DFT results

At the DFT-PBE level, W₃NbGeSi₇ [I4mm] shows a volume of 14.2 Å³ per atom.
At the MACE-MPA-0 (machine-learned potential) level, LiInO2 [R-3m] shows a formation energy of -1.75 eV per atom.
At the DFT-PBE level, Mg2CuO3 [Immm] shows a density of 4.579 g/cm³, a mean distance to the nearest neighbour of 2.121 Å, a lattice constant a of 3.024 Å, a lattice constant b of 4.246 Å, a lattice constant c of 9.047 Å and a mean distance from the Cu site to its 6 nearest neighbours of 2.151 Å.
At the revPBE level, the magnesium rhodium phosphide MgRh₆P₄ [P6̄m2] (remark: doubtful: it includes the strain energy of another functional's geometry) shows a formation energy of -0.66 eV per atom.
At the TPSS level, the cesium lutetium tin oxide CsLuSn₂O₆ [Amm2] (at 1.5 GPa) shows a calculated band gap of 1.27 eV.
According to DFT-PBEsol, NbW2CN2 [Cm] (-0.75% biaxial strain in the (001) plane) has a lattice constant a of 7.510 Å, a lattice constant b of 2.875 Å, a lattice constant c of 5.803 Å, a density of 13.57 g/cm³, a mean distance to the nearest neighbour of 2.165 Å and a shortest distance from W to its first shell of neighbours of 2.166 Å.
At the SevenNet-l3i5+D3(BJ) (machine-learned potential) level, wurtzite ZnO [P63mc] (-2.4% biaxial strain in the (0001) plane) shows a volume of 11.9 Å³ per atom. Measurements on unstrained ZnO (P63mc) find a volume of 11.80 Å³/atom (diffraction).
According to CHGNet 0.3.0 (machine-learned potential), L12 Pt₃Zn has a lowest optical phonon at the zone centre (negative if imaginary) of 65.18 cm⁻¹.
According to DFT-PBE, WVSSe3 [P3m1] has a net magnetic moment of 0.15 μB per atom.
According to PBE+D3, the Li-Ag-Sn compound Li₃Ag₃Sn₂ [R3m] (-1% uniaxial strain along [1-100]) has a calculated band gap of 0.00 eV.
According to PET-MAD-S 1.6 (machine-learned potential), Al₃PAsSb [Imm2] (remark: without LO-TO splitting) has a highest zone-center phonon frequency of 401 cm⁻¹.
According to DFT-PBE, ordered Zr₀.₅Ti₀.₅O₂ [P4̄m2] (remark: doubtful) has a mean electron effective mass of 1.04 electron masses.
According to DFT-PBEsol, matlockite-type yttrium oxychloride has a mean electron effective mass of 0.52 electron masses.
According to PET-OMAD-S (machine-learned potential), ordered Ge₀.₁Si₀.₉ [Imm2] has an elastic Debye temperature of 522.1 K.
According to DFT-r2SCAN, the strontium copper phosphide SrCuP [P6₃/mmc] has a volume of 20.7 Å³ per atom.
At the DFT-r2SCAN level, the Ag-Cu-Al compound AgCu₂Al₃ [Fmm2] (-0.8% biaxial strain in the (001) plane) shows a lattice constant a of 4.689 Å, a lattice constant b of 8.827 Å, a lattice constant c of 8.483 Å, a density of 5.977 g/cm³, a mean distance to the nearest neighbour of 2.495 Å and a shortest distance from Cu to its first shell of neighbours of 2.344 Å.
At the DFT-PBEsol level, hexagonal La2O3 [P-3m1] (-1.6% biaxial strain in the (0001) plane) shows a lattice constant a of 3.848 Å, a lattice constant c of 6.168 Å, a density of 6.841 g/cm³, a mean distance to the nearest neighbour of 2.398 Å, a shortest distance from La to its first shell of neighbours of 2.325 Å and a longest distance from La to its first shell of neighbours of 2.690 Å. As measured, unstrained La2O3 (La2O3 type (D5_2), P-3m1) has a = 3.93, c = 6.11 Å. As measured, unstrained La2O3 (hexagonal, P-3m1) has a density of 6.565 g/cm³.
According to WC, PtInSn [P4/mmm] (remark: doubtful: it includes the strain energy of another functional's geometry) has a formation energy of -0.42 eV per atom.
According to PBEsol+D3(BJ), ordered Ga₂S₁.₅Se₁.₅ [P2/m] (remark: doubtful: it includes the strain energy of another functional's geometry) has a formation energy of -0.55 eV per atom.
According to rSCAN, the Mn-Fe-Pt-Ni compound Mn₂Fe₃Pt₄Ni₃ [Amm2] (+3% uniaxial strain along [001]) has a net magnetic moment of 1.76 μB per atom.
At the DFT-PBEsol level, Cd3S2Se [P3m1] (-2% biaxial strain in the (10-10) plane) shows a mean electron effective mass of 0.10 electron masses.
At the DFT-PBEsol level, Sn₃STe₂ [P3̄m1] (+2% uniaxial strain along [0001]) shows a lattice constant a of 4.300 Å, a lattice constant c of 10.70 Å, a density of 6.233 g/cm³, a mean distance to the nearest neighbour of 3.024 Å, a shortest distance from Sn to its first shell of neighbours of 2.915 Å and a longest distance from Sn to its first shell of neighbours of 3.136 Å.
According to DFT-r2SCAN, C16 Al₂Cu has a lattice constant a of 5.987 Å, a lattice constant c of 4.813 Å, a density of 4.524 g/cm³ and a mean distance to the nearest neighbour of 2.504 Å. As measured, Al2Cu (I4/mcm) has a = 6.054, c = 4.894 Å (θ, tetragonal) and a density of 4.36 g/cm³ (θ).
At the vdW-DF level, 24R-silicon carbide (+1% biaxial strain in the (0001) plane) shows a hole mass (harmonic mean over directions) of 0.543 m_e. Experimentally, unstrained SiC (phase not stated) has a hole mass of 1 m_e.
At the GFN1-xTB (tight binding) level, zinc-blende GaP [F-43m] (at 4 GPa) shows a volume of 21.4 Å³ per atom. Measurements on GaP (F-43m) at ambient pressure find a volume of 20.24 Å³/atom (diffraction).
At the PET-OMat-S (machine-learned potential) level, NbW₂C₂N [P3m1] shows a bulk modulus of 352 GPa.
According to DFT-r2SCAN, TaSTe [F4̄3m] has a calculated band gap of 0.00 eV.
At the WC level, GaAlBN₃ [P3m1] shows a mean electron effective mass of 0.36 electron masses.
At the MS2 level, hcp Ta [P63/mmc] (remark: doubtful) shows a mean Fermi velocity of 4.704 10⁵ m/s.
At the HSEsol level, lanthanum scandate (LaScO₃) [R3̄c] (at 4 GPa) shows a calculated band gap of 5.80 eV. Experiment gives LaScO3 (Pnma) at ambient pressure a band gap of 6.0 eV (onset of optical conductivity).
At the DFT-PBEsol level, the manganese zirconium titanium oxide Mn₂ZrTiO₆ [R3] (remark: not the ground state) shows a mean electron effective mass of 2.74 electron masses.
According to DFT-PBEsol, LiCrPBr [P3m1] (+4.5% biaxial strain in the (0001) plane) has a volume of 18.4 Å³ per atom.